First-principles data

Within PBEsol, a 2D sheet of aluminium monoselenide (AlSe) (uniaxial Δa/a<sub>0</sub> = +1.5% at fixed transverse dimensions, with a the shortest lattice vector) is found to have a mean electron effective mass of 0.33 electron masses.
ordered Ta<sub>0.5</sub>Nb<sub>0.5</sub>C (space group P-6m2, hexagonal) was studied in RPBE, where its density of states within about 0.2 eV of the Fermi level equals 0.811 states/eV per atom and its mean Fermi velocity equals 3.551 10⁵ m/s.
A 2D sheet of niobium(IV) selenide (NbSe<sub>2</sub>) (in-plane strain: -0.75%, biaxial) was studied in PBE (remark: without LO-TO splitting), where its highest zone-center phonon frequency equals 290 cm⁻¹.
CuCo<sub>7</sub> (space group P4/mmm, tetragonal) was studied in PET-OMat-S (machine-learned potential), where its bulk modulus equals 179 GPa.
Within PET-OMat-S (machine-learned potential), PdNi<sub>3</sub>GeSi<sub>3</sub> (space group Pm, monoclinic) (biaxial ε<sub>∥</sub> = -1.5%, (100) plane) is found to have an energy relative to the unstrained cell of 3.111 meV/atom and a mean in-plane stress, positive in tension of -2.642 GPa.
Within PBE, ScInGa2O6 (space group R3) (remark: doubtful) is found to have a hole mass (harmonic mean over directions) of 1.964 m_e.
Mn<sub>6</sub>Pd<sub>7</sub>Al<sub>13</sub> (space group R-3, rhombohedral) was studied in PBE, where its formation energy equals -0.5 eV per atom.
ordered PbSe<sub>0.5</sub>Te<sub>0.5</sub> (space group P4mm, tetragonal) (uniaxially strained by -0.5% along [001]) was studied in PBEsol, where its energy relative to the unstrained cell equals 0.210 meV/atom and its uniaxial stress, positive in tension equals -0.417 GPa.
Within LDA, MoCo<sub>3</sub>GeSi<sub>3</sub> (space group R3, rhombohedral) (at 4 GPa) is found to have a density of states within about 0.2 eV of the Fermi level of 0.715 states/eV per atom.
Within SevenNet-0 (machine-learned potential), CaAgOF (space group P4/nmm, tetragonal) is found to have a volume of 15 Å³ per atom.
Within revTPSS, face-centered cubic metallic silver is found to have a density of states within about 0.2 eV of the Fermi level of 0.262 states/eV per atom and a mean Fermi velocity of 14.22 10⁵ m/s.
InScSe3 (space group P63/mmc) was studied in PBE, where its shear modulus (Hill average) equals 13.36 GPa, its Young's modulus (Hill average) equals 37.06 GPa, its elastic constant C11 equals 74.24 GPa, its elastic constant C12 equals 65.79 GPa, its elastic constant C13 equals 25.99 GPa and its elastic constant C33 equals 106.0 GPa.
MoVSn2S8 (space group C2/m) was studied in PBEsol, where its mean distance from the Mo site to its 6 nearest neighbours equals 2.395 Å.
rock-salt titanium(III) nitride (space group Fm-3m, cubic) was studied in r²SCAN+rVV10, where its volume equals 9 Å³ per atom. Measurements on it find a volume of 9.51 Å³/atom (diffraction).
Within PET-OMat-S (machine-learned potential), Si2CGe (space group P3m1) (-2.4% uniaxial strain along [0001]) is found to have an energy relative to the unstrained cell of 5.964 meV/atom and a uniaxial stress, positive in tension of -4.757 GPa.
WTiSSe<sub>3</sub> (space group P3m1, trigonal) was studied in SevenNet-0 (machine-learned potential) (remark: doubtful: it includes the strain energy of another functional's geometry), where its formation energy equals -0.9 eV per atom.
MgCrFeO<sub>4</sub> (space group C2/c, monoclinic) was studied in r2SCAN, where its largest spin moment on one atom equals 4.130 μB.
Within rVV10, Sn<sub>4</sub>S<sub>2</sub>TeSe (space group Pm, monoclinic) is found to have a mean electron effective mass of 0.33 electron masses.
La<sub>4</sub>Al<sub>3</sub>FeO<sub>12</sub> (space group Im-3m, cubic) (+2.4% biaxial strain parallel to (001), zero out-of-plane strain) was studied in LDA, where its largest spin moment on one atom equals 4.084 μB.
Y2PdInSn4 (space group P4/mmm) was studied in PBE+SOC, where its density of states within about 0.2 eV of the Fermi level equals 0.478 states/eV per atom.
MgInAlO<sub>4</sub> (space group Imma, orthorhombic) was studied in PBE, where its formation energy equals -2.4 eV per atom.
Within PBE, MgScGaC<sub>2</sub> (space group P-4m2, tetragonal) is found to have a formation energy of 0.5 eV per atom.
Pd<sub>3</sub>Ni<sub>3</sub>GeSi<sub>2</sub> (space group P-6, hexagonal) was studied in PBE, where its density of states within about 0.2 eV of the Fermi level equals 0.271 states/eV per atom.
Within LDA, GeSi<sub>5</sub> (space group P3m1, trigonal) is found to have a volume of 20 Å³ per atom.
SnReS<sub>4</sub> (space group P-6m2, hexagonal) was studied in r2SCAN, where its density of states within about 0.2 eV of the Fermi level equals 0.345 states/eV per atom.
zinc-blende gallium bismide was studied in vdW-DF-C09, where its density of states within about 0.2 eV of the Fermi level equals 0.102 states/eV per atom.
Within PET-MAD-S 1.6 (machine-learned potential), Ti<sub>2</sub>CSn MAX phase (biaxial ε<sub>∥</sub> = +0.8%, (0001) plane) is found to have a volume of 15 Å³ per atom.
Sc4AlN5 (space group C2/m) was studied in PBEsol (remark: without LO-TO splitting), where its highest zone-center phonon frequency equals 652 cm⁻¹.
Within rigid-ion Morse (force field), Ca2SrTi3O9 (space group Amm2) (-4.5% uniaxial strain along [100]) (remark: doubtful) is found to have an energy relative to the unstrained cell of 17.40 meV/atom and a uniaxial stress, positive in tension of -11.19 GPa.
AlGe<sub>2</sub>TaO<sub>6</sub> (space group Fm-3m, cubic) was studied in PBE, where its mean electron effective mass equals 0.28 electron masses.
TiSiC<sub>2</sub> (space group P3m1, trigonal) was studied in PBEsol, where its shear modulus (Hill average) equals 80.56 GPa, its Young's modulus (Hill average) equals 211.9 GPa, its elastic constant C11 equals 345.2 GPa, its elastic constant C12 equals 112.7 GPa and its elastic constant C13 equals 111.6 GPa.
Within Stillinger-Weber (force field), ZnHgSTe (space group R3m, rhombohedral) is found to have a lowest optical phonon at the zone centre (negative if imaginary) of 60.02 cm⁻¹.